First-principles data

Q: What does rev-vdW-DF2 give for ordered MoReS₀.₅Se₃.₅ [P3m1, trigonal] (at a pressure of 4 GPa)?
A: The calculated band gap is 0.0 eV.

Task: estimate the DFT (PBEsol) result for B2 AuMg [Pm-3m, cubic] (uniaxial [001] strain of +3.6%).
Answer: density of states within about 0.2 eV of the Fermi level 0.288 states/eV per atom and mean Fermi velocity 13.34 10⁵ m/s

Task: estimate the DFT (PBE) result for Ti₅CN₄ [Immm, orthorhombic] (uniaxial [001] strain of -2.4%).
Answer: density of states within about 0.2 eV of the Fermi level 0.383 states/eV per atom, energy relative to the unstrained cell 8.410 meV/atom and uniaxial stress, positive in tension -11.37 GPa

Q: What does r²SCAN+rVV10 give for MnP-type nickel monosilicide [Pnma, orthorhombic] (strained +4.5% in shear between [010] and [100])?
A: The density of states within about 0.2 eV of the Fermi level is 0.251 states/eV per atom.

Q: What does DFT (LDA) give for Si₂GeC [Cm, monoclinic] (uniaxial [010] strain of +1%)?
A: The density of states within about 0.2 eV of the Fermi level is 0.108 states/eV per atom, the energy relative to the unstrained cell is 0.828 meV/atom and the uniaxial stress, positive in tension is 1.767 GPa.

Task: estimate the DFT (PBEsol) result for Pb₂TiSnO₆ [P4mm, tetragonal] (under biaxial strain of -1% in the (001) plane).
Answer: lattice constant a 3.949 Å, lattice constant c 8.327 Å, density 8.656 g/cm³, mean distance to the nearest neighbour 2.065 Å, shortest distance from O to its first shell of neighbours 1.805 Å and longest distance from O to its first shell of neighbours 2.194 Å

Q: What does DFT (PBEsol) give for Al₂S₃ (aluminium sulphide) [Cc, monoclinic] (under biaxial strain of -3% in the (001) plane)?
A: The lattice constant a is 10.82 Å, the lattice constant b is 6.214 Å, the lattice constant c is 6.980 Å, the density is 2.467 g/cm³, the mean distance to the nearest neighbour is 2.215 Å and the shortest distance from S to its first shell of neighbours is 2.171 Å.
Experiment gives unstrained Al2S3 (wurtzite) a density of 2550 kg/m³, or 2.55 g/cm³.

Task: estimate the SevenNet-l3i5 (machine-learned potential) result for Cu₆PdSn [P4/mmm, tetragonal].
Answer: energy of formation 0.0 eV/atom

Q: What does DFT (PBE) give for Pb₃ZrTi₂O₉ [Pm, monoclinic]?
A: The shortest distance from O to its first shell of neighbours is 1.743 Å and the longest distance from O to its first shell of neighbours is 2.125 Å.

Q: What does r²SCAN+D3(BJ) give for HfTiSe4 [P-3m1] (+2% uniaxial strain along [11-20])?
A: The energy relative to the unstrained cell is 3.128 meV/atom and the uniaxial stress, positive in tension is 2.232 GPa.

Q: What does PW91 give for TaNb₂C₃ [Immm, orthorhombic]?
A: The density of states within about 0.2 eV of the Fermi level is 0.339 states/eV per atom.

Q: What does MACE-MPA-0 (machine-learned potential) give for PbAl₂ZrO₆ [R32, rhombohedral]?
A: The energy of formation is -2.7 eV/atom.

Task: estimate the DFT (r2SCAN) result for Ti₄Pt₃NiGe₄ [R3m, rhombohedral] (+3% biaxial strain in (0001), no Poisson relaxation) (remark: doubtful).
Answer: mean electron mass 2.47 m_e

Q: What does DFT (PBE) give for MgHgZnTe₃ [P3m1, trigonal] (under biaxial strain of -1.5% in the (0001) plane)?
A: The volume is 33 Å³/atom.

Task: estimate the rev-vdW-DF2 result for MnPTe₃ [C2/m, monoclinic] (under biaxial strain of -2% in the (001) plane).
Answer: net moment 0.0 μB/atom

Task: estimate the GW (G₀W₀@PBEsol) result for ordered Mg₀.₅Zn₀.₅O [Pmc2₁, orthorhombic].
Answer: calculated smallest direct gap 3.935 eV
Measurements on Mg0.5Zn0.5O (alloy, P63mc) find a band gap of 4.5 eV (film).

Q: What does GFN1-xTB (tight binding) give for ordered Sn₀.₂₅Si₀.₇₅ [P-4m2, tetragonal] (uniaxial [110] strain of +2.25%)?
A: The lowest optical phonon at the zone centre (negative if imaginary) is 74.15 cm⁻¹.

Task: estimate the revTPSS result for TiRu₂IrO₈ [Cmm2, orthorhombic] (remark: doubtful: it includes the strain energy of another functional's geometry).
Answer: energy of formation -1.3 eV/atom

Q: What does PET-MAD-S 1.6 (machine-learned potential) give for CsAuCuCl3 [Ama2] (-1.6% uniaxial strain along [100])?
A: The energy relative to the unstrained cell is 0.674 meV/atom and the uniaxial stress, positive in tension is -0.479 GPa.

Q: What does DFT (r2SCAN) give for TaLiS2 [P63/mmc]?
A: The volume is 19 Å³/atom.

Task: estimate the hybrid DFT (HSE06) result for TiSi₂C₃ [P3m1, trigonal] (under biaxial strain of -0.75% in the (0001) plane).
Answer: calculated smallest direct gap 1.865 eV

Task: estimate the hybrid DFT (HSE06) result for AlB₂N₃ [R32, rhombohedral].
Answer: calculated smallest direct gap 2.525 eV

Task: estimate the rigid-ion Morse (force field) result for Si₂GeO₆ [C2, monoclinic] (under biaxial strain of +0.8% in the (010) plane) (remark: without LO-TO splitting).
Answer: top optical phonon 1050 cm-1

Task: estimate the DFT (PBEsol) result for Sc₂AlN₃ [P-3m1, trigonal].
Answer: energy of formation -1.8 eV/atom